Formula  Space group  Case  Method  Remark  Result  measured
MgY3O  No. 221  -  LDA  -  GH 52.61 GPa; E_Hill 129.4 GPa; C11 145.7 GPa; C12 46.62 GPa; C44 54.76 GPa; isotropic Poisson ratio (VRH) 0.229  -
Ir6Zn3AlGa2  No. 71  -  HSE06  -  calculated Eg 0.0 eV  -
Mg2CdHgSe4  Pm  +0.5% biaxial strain in the (100) plane  PBEsol  doubtful  direction-averaged optical dielectric constant 6.518; mean long-wavelength refractive index 2.553  -
YCu2Sn  No. 225  -  HSE06  -  calculated Eg 0.0 eV  -
InGa2BAs3P  Cm  -  MS1  -  calculated Eg 0.3 eV  -
TeSe2  C2  -  optB88-vdW  doubtful: it relaxed to a cell whose proportions differ from the given one's by over 8%  volume 29 Å^3/atom  -
Ti2TaSi6  No. 21  -  PET-OMAD-S (machine-learned potential)  without LO-TO splitting  highest Γ-point phonon frequency 389 cm^-1  -
Hf2TiN2  No. 160  -  TPSS  -  electronic DOS in a window of about ±0.2 eV centered on the Fermi energy 0.707 states/eV per atom  -
CsCl-type VRu  -  +3% isotropic strain within the (110) plane  TM  -  electronic DOS in a window of about ±0.2 eV centered on the Fermi energy 1.753 states/eV per atom; Fermi-surface average of vF 2.790 10⁵ m/s; total energy per atom referenced to zero strain 29.61 meV per atom; mean in-plane stress σ∥ (positive = tensile) 10.62 GPa  -
FeC2N2S2  C2/m  -1.5% uniaxial strain along [100]  r2SCAN  not the ground state  maximum site-projected spin moment 3.384 μ_B  unstrained FeC2N2S2 (C2/m): ordered moment 4.95 μB (for Fe, 10 K, neutron powder diffraction)
LaNiO2  P4/mmm  -  LDA (VWN)  -  electronic DOS in a window of about ±0.2 eV centered on the Fermi energy 0.309 states/eV per atom; Fermi-surface average of vF 4.903 10⁵ m/s; maximum site-projected spin moment 0.000 μ_B  -
ordered Ba0.5Ca0.5N2  No. 5  -  PET-OMat-S (machine-learned potential)  without LO-TO splitting  highest Γ-point phonon frequency 1594 cm^-1  -
Zn2Sc3InO8  No. 166  -  PBEsol  -  total (electronic + ionic) dielectric constant 15  -
MgAl2O4 spinel  Fd-3m  -  r2SCAN  without LO-TO splitting  highest Γ-point phonon frequency 776 cm^-1  highest zone-centre phonon 768 cm⁻¹ (cubic spinel, single crystal, confocal Raman)
KRbAl2S4  No. 6  -  r2SCAN  -  E_form -1.5 eV/atom  -
LaCoGe3  No. 107  -  HSE06  -  wavenumber of the lowest-lying optical phonon at the Brillouin zone centre (negative if imaginary) 111.1 cm^-1  -
KCuSe  No. 194  -  HSE06  -  a-axis length 4.201 Å; c-axis lattice parameter 9.720 Å; calculated density 4.060 g/cc; mean distance to the closest neighbouring atom 2.762 Å  a = 4.18 Å
NiAs-type SnCu  -  -2.4% isotropic strain within the (10-10) plane  PBEsol  -  electronic DOS in a window of about ±0.2 eV centered on the Fermi energy 0.319 states/eV per atom; Fermi-surface average of vF 11.61 10⁵ m/s; mean in-plane stress σ∥ (positive = tensile) -3.270 GPa  -
In4NAs2Bi  No. 82  -  SevenNet-l3i5 (machine-learned potential)  -  volume 28 Å^3/atom  -
Ga2B2As2PSb  No. 3  -  LDA  -  wavenumber of the lowest-lying optical phonon at the Brillouin zone centre (negative if imaginary) 93.26 cm^-1  -
Ti3Mo  No. 38  -  WC  -  calculated Eg 0.0 eV  -
YAsO2S  No. 156  -  HSE06  -  calculated Eg 3.1 eV  -
ZrRhAl5  No. 123  -  MS2  -  volume 17 Å^3/atom  -
La3Au3Bi2SbH3  No. 146  -  PBEsol  -  GH 38.66 GPa; E_Hill 98.47 GPa; C11 153.7 GPa; C12 55.47 GPa; C13 46.53 GPa  -
TiNbCoSi2  No. 119  -  SevenNet-0 (machine-learned potential)  -  wavenumber of the lowest-lying optical phonon at the Brillouin zone centre (negative if imaginary) 32.57 cm^-1  -
ScTi5W2Zn4  No. 139  -  r2SCAN  -  volume 16 Å^3/atom  -
CuHg2InSe4  No. 82  -  PBEsol  -  C44 26.34 GPa; isotropic Poisson ratio (VRH) 0.356; longitudinal wave velocity of the polycrystalline aggregate 3.392 km/s; shear sound speed (polycrystalline) 1.604 km/s; θD^el 180.6 K  -
HfTi4S4Se6  No. 156  -3.6% uniaxial strain parallel to [1-100]  v2-sregTM  -  electronic DOS in a window of about ±0.4 eV centered on the Fermi energy 0.299 states/eV per atom  -
ordered In0.75Ga0.25Se  No. 160  -1.5% isotropic strain within the (0001) plane  HSE06+D3(BJ)  -  calculated Eg 1.4 eV  -
Y2IrCuC  P4/mmm  -  PET-OMat-S (machine-learned potential)  -  C44 35.46 GPa; isotropic Poisson ratio (VRH) 0.287; longitudinal wave velocity of the polycrystalline aggregate 4.962 km/s; shear sound speed (polycrystalline) 2.713 km/s; θD^el 338.1 K  -
ZrV2CuN  No. 123  -  PET-OMAD-S (machine-learned potential)  -  volume 13 Å^3/atom  -
hexagonal VB2  -  -  HSE06  without LO-TO splitting  highest Γ-point phonon frequency 958 cm^-1  -